{"compound": "rhombohedral LaAlO3", "space_group": "R-3c", "system": "+1.2% shear strain between [1-100] and [11-20]", "method": "HSE", "remark": "doubtful", "orientationally averaged effective hole mass (harmonic average) [m₀]": 1.465}
{"compound": "GaO₄V", "space_group": "C2/m, No. 12", "method": "GGA-PBEsol", "orientationally averaged effective hole mass (harmonic average) [m₀]": 2.272}
{"compound": "C₅FeSe₅", "space_group": "C2/c, No. 15", "system": "-1% biaxial strain in the (100) plane", "method": "r²SCAN", "orientationally averaged effective hole mass (harmonic average) [m₀]": 1.194}
{"compound": "C6H6S6", "space_group": "P21/c", "system": "+2.4% uniaxial strain along [010]", "method": "r2SCAN+D3(BJ)", "orientationally averaged effective hole mass (harmonic average) [m₀]": 3.829}
{"compound": "BaO₇Ti₂Zr", "space_group": "C2, No. 5", "method": "HSE", "remark": "doubtful", "orientationally averaged effective hole mass (harmonic average) [m₀]": 3.178}
{"compound": "S₂SnZn", "space_group": "P6₃mc, No. 186", "method": "vdW-DF-cx", "orientationally averaged effective hole mass (harmonic average) [m₀]": 0.608}
{"compound": "WSe2", "space_group": "P-6m2", "experimental value": "WSe2 (2H (Bernal-stacked) bilayer, P63/mmc): hole mass = 0.38 m_e (few layers, 2 layers, scanning SET compressibility)", "method": "HSE06+D3", "remark": "doubtful", "orientationally averaged effective hole mass (harmonic average) [m₀]": 0.555}
{"compound": "IrNaS₂", "space_group": "P3̄m1, No. 164", "method": "GGA-PBEsol", "orientationally averaged effective hole mass (harmonic average) [m₀]": 0.887, "Hill-averaged shear modulus GH [GPa]": 40.33, "VRH Young's modulus [GPa]": 103.2, "c11 [GPa]": 178.9, "c12 [GPa]": 62.44}
{"compound": "Sr2NH", "space_group": "Fd-3m", "system": "on the lattice of Sr2NF", "method": "GGA-PBEsol", "orientationally averaged effective hole mass (harmonic average) [m₀]": 4.051}
{"compound": "O₆ScSr₂Ta", "space_group": "P4/mmm, No. 123", "method": "mBJ", "remark": "doubtful", "orientationally averaged effective hole mass (harmonic average) [m₀]": 1.652}
{"compound": "zinc-blende BeS", "space_group": "F-43m", "method": "TPSS", "orientationally averaged effective hole mass (harmonic average) [m₀]": 0.470}
{"compound": "BaC₂MgN₄", "space_group": "R3̄m, No. 166", "method": "WC", "remark": "doubtful", "orientationally averaged effective hole mass (harmonic average) [m₀]": 0.989}
{"compound": "Mg3BN3", "space_group": "P4/mmm", "method": "r²SCAN", "remark": "doubtful", "orientationally averaged effective hole mass (harmonic average) [m₀]": 0.821}
{"compound": "Al₄As₅B", "space_group": "I4̄m2, No. 119", "method": "GGA-PBEsol", "orientationally averaged effective hole mass (harmonic average) [m₀]": 0.231}
{"compound": "YInHf2O7", "space_group": "Imma", "method": "HISS", "remark": "doubtful", "orientationally averaged effective hole mass (harmonic average) [m₀]": 1.170}
{"compound": "MgHfO3", "space_group": "P4mm", "method": "GGA-PBEsol", "remark": "doubtful", "orientationally averaged effective hole mass (harmonic average) [m₀]": 1.702}